First-principles data

rhombohedral ordered In₀.₆Ga₀.₄P₀.₄As₀.₆ in R3m ((0001) plane strained biaxially by -0.5%) was studied in r2SCAN, where its lattice constant a equals 4.113 angstrom, its unit-cell parameter c equals 51.03 angstrom, its ρ equals 5.134 g/cc, its ⟨dNN⟩ equals 2.493 angstrom, its smallest first-neighbour distance of gallium equals 2.443 angstrom and its first-shell Ga bond distance (max.) equals 2.499 angstrom.
Within PBE, rhombohedral Fe₅NiO₈ in R-3m (remark: not the ground state) is found to have a lattice constant a of 5.960 angstrom, a unit-cell parameter c of 14.67 angstrom, a ρ of 5.144 g/cc, a ⟨dNN⟩ of 1.961 angstrom, a smallest first-neighbour distance of iron of 1.917 angstrom and a first-shell Fe bond distance (max.) of 2.068 angstrom.
tetragonal BiCoO₆V in P4₂nm was studied in PBE+U, where its lattice constant a equals 4.682 angstrom and its unit-cell parameter c equals 9.523 angstrom.
Within PBEsol, tetragonal F₂NbS in P4/mmm ((001) plane strained biaxially by -3%) is found to have a lattice constant a of 3.930 angstrom, a unit-cell parameter c of 4.694 angstrom, a ρ of 3.732 g/cc, a ⟨dNN⟩ of 2.061 angstrom, a smallest first-neighbour distance of niobium of 1.965 angstrom and a first-shell Nb bond distance (max.) of 1.965 angstrom.
Within PBE+U, cubic AsBa₂CrO₆ in Fm-3m is found to have a lattice constant a of 7.967 angstrom.
Nb3WO8 in Cmmm (+0.75% biaxial strain in the (100) plane) was studied in r2SCAN, where its lattice constant a equals 6.971 angstrom, its b equals 7.078 angstrom, its unit-cell parameter c equals 5.734 angstrom, its ρ equals 6.932 g/cc, its ⟨dNN⟩ equals 2.004 angstrom and its smallest first-neighbour distance of oxygen equals 1.921 angstrom.
Within PBEsol, tetragonal O₉Pb₃Ti₂Zr in P4mm ((001) plane strained biaxially by -1.5%) is found to have a lattice constant a of 3.894 angstrom, a unit-cell parameter c of 13.04 angstrom, a ρ of 8.001 g/cc, a ⟨dNN⟩ of 2.030 angstrom, a smallest first-neighbour distance of lead of 2.477 angstrom and a first-shell Pb bond distance (max.) of 2.803 angstrom.
Within PBEsol, orthorhombic RuSe₂ (ruthenium diselenide) in Pnnm (-2.4% [010] uniaxial strain) is found to have a lattice constant a of 4.876 angstrom, a b of 5.795 angstrom, a unit-cell parameter c of 3.763 angstrom, a ρ of 8.089 g/cc, a ⟨dNN⟩ of 2.409 angstrom and a smallest first-neighbour distance of ruthenium of 2.409 angstrom. Measurements on unstrained RuSe2 (pyrite, Pa-3) find a density of 8.25 g/cm³.
Within PBEsol, γ-P3N5 in Imm2 (-2.4% uniaxial strain along [001]) is found to have a lattice constant a of 2.620 angstrom, a b of 12.95 angstrom, a unit-cell parameter c of 4.304 angstrom, a ρ of 3.705 g/cc, a ⟨dNN⟩ of 1.664 angstrom and a smallest first-neighbour distance of nitrogen of 1.582 angstrom. Experiment gives P3N5 (Imm2) a = 2.613, b = 12.872, c = 4.4 Å (diffraction, on the paper's own axes). Experiment gives unstrained P3N5 (γ, Imm2) a density of 3.65 g/cm³.
Within PBE+D3(BJ), hexagonal S₂Se₂TaW in P-6m2 is found to have a lattice constant a of 3.283 angstrom, a unit-cell parameter c of 12.41 angstrom, a ρ of 8.416 g/cc and a ⟨dNN⟩ of 2.502 angstrom.
orthorhombic CrMnZr in Amm2 was studied in PBE, where its lattice constant a equals 8.025 angstrom, its b equals 5.050 angstrom and its unit-cell parameter c equals 8.761 angstrom.
Ba2CdSnH8 in P4mm (-1% biaxial strain in the (001) plane) was studied in PBE+D3(BJ), where its lattice constant a equals 4.101 angstrom, its unit-cell parameter c equals 10.26 angstrom, its ρ equals 4.944 g/cc, its ⟨dNN⟩ equals 2.194 angstrom, its smallest first-neighbour distance of barium equals 2.546 angstrom and its first-shell Ba bond distance (max.) equals 2.981 angstrom.
tetragonal CuNaSe in P4/nmm was studied in PBEsol, where its lattice constant a equals 4.028 angstrom, its unit-cell parameter c equals 6.810 angstrom, its ρ equals 4.975 g/cc and its ⟨dNN⟩ equals 2.661 angstrom. Experiment gives it a = 4.1, c = 6.82 Å (diffraction).
Within PBEsol, cubic perovskite lanthanum aluminum oxide is found to have a lattice constant a of 3.774 angstrom, a ρ of 6.606 g/cc and a ⟨dNN⟩ of 2.043 angstrom. In the lab, it shows a = 3.792 Å (cubic, cubic cell). In the lab, LaAlO3 (perovskite, R-3c) shows a density of 6.532 g/cm³ (from unit-cell volume).
tetragonal BaO₂PbS in P4/mmm was studied in PBE, where its lattice constant a equals 4.428 angstrom, its unit-cell parameter c equals 5.233 angstrom, its ρ equals 6.612 g/cc, its ⟨dNN⟩ equals 2.478 angstrom, its smallest first-neighbour distance of lead equals 2.214 angstrom and its first-shell Pb bond distance (max.) equals 2.214 angstrom.
Within PBEsol, orthorhombic AlTaO₄ (aluminium tantalate) in Cmc2₁ is found to have a lattice constant a of 3.624 angstrom, a b of 15.95 angstrom, a unit-cell parameter c of 4.927 angstrom, a ρ of 6.342 g/cc, a ⟨dNN⟩ of 1.841 angstrom and a smallest first-neighbour distance of aluminum of 1.798 angstrom. As measured, AlTaO4 (alumotantite, Pbcn) has a density of 7.47 g/cm³.
orthorhombic ordered Hf₀.₅Ti₀.₅O₂ in Pmn2₁ (-1.5% [010] uniaxial strain) was studied in PBEsol, where its lattice constant a equals 3.877 angstrom, its b equals 6.115 angstrom, its unit-cell parameter c equals 9.352 angstrom, its ρ equals 4.350 g/cc, its ⟨dNN⟩ equals 1.881 angstrom and its smallest first-neighbour distance of hafnium equals 1.940 angstrom. In experiments on unstrained Hf0.5Ti0.5O2 (Pbcn), the density is 7.21 g/cm³.
Within PBE, HfZr2O6 in I4/mmm (at 1.5 GPa) is found to have a lattice constant a of 3.604 angstrom, a unit-cell parameter c of 15.29 angstrom, a ρ of 7.642 g/cc, a ⟨dNN⟩ of 2.204 angstrom, a smallest first-neighbour distance of oxygen of 2.200 angstrom and a first-shell O bond distance (max.) of 2.211 angstrom.
monoclinic Ba₂LaNbO₆ in C2/m ((010) plane strained biaxially by -0.8%) was studied in r2SCAN, where its lattice constant a equals 10.44 angstrom, its b equals 6.136 angstrom, its unit-cell parameter c equals 6.122 angstrom, its ρ equals 6.236 g/cc, its ⟨dNN⟩ equals 2.171 angstrom and its smallest first-neighbour distance of lanthanum equals 2.372 angstrom.
orthorhombic Au₂Fe₉Zn in Pmmm was studied in PBE, where its lattice constant a equals 4.727 angstrom, its b equals 4.729 angstrom and its unit-cell parameter c equals 14.18 angstrom.
tetragonal Al₄Ba in I4/mmm was studied in r2SCAN, where its lattice constant a equals 4.567 angstrom, its unit-cell parameter c equals 11.31 angstrom, its ρ equals 3.455 g/cc, its ⟨dNN⟩ equals 2.868 angstrom, its smallest first-neighbour distance of barium equals 3.500 angstrom and its first-shell Ba bond distance (max.) equals 3.634 angstrom. As measured, Al4Ba (I4/mmm) has a = 4.54, c = 11.16 Å (body-centred tetragonal) and a density of 3.54 g/cm³ (X-ray density).
Within PBE, hexagonal La₅Pb₃ in P6₃/mcm is found to have a lattice constant a of 9.632 angstrom, a unit-cell parameter c of 7.082 angstrom, a ρ of 7.682 g/cc and a ⟨dNN⟩ of 3.342 angstrom.
Within PBE, Heusler MnNi2Ge in Fm-3m is found to have a lattice constant a of 5.807 angstrom, a ρ of 8.308 g/cc, a ⟨dNN⟩ of 2.515 angstrom, a smallest first-neighbour distance of germanium of 2.515 angstrom and a first-shell Ge bond distance (max.) of 2.515 angstrom. Experimentally, it has a = 5.822 Å (L2_1 Heusler, cubic, 300 K, x-ray diffraction).
Sn2SiGeO8 in Immm (-1.5% biaxial strain in the (001) plane) was studied in PBEsol, where its lattice constant a equals 5.929 angstrom, its b equals 6.271 angstrom, its unit-cell parameter c equals 6.517 angstrom, its ρ equals 6.388 g/cc, its ⟨dNN⟩ equals 1.840 angstrom and its smallest first-neighbour distance of oxygen equals 1.778 angstrom.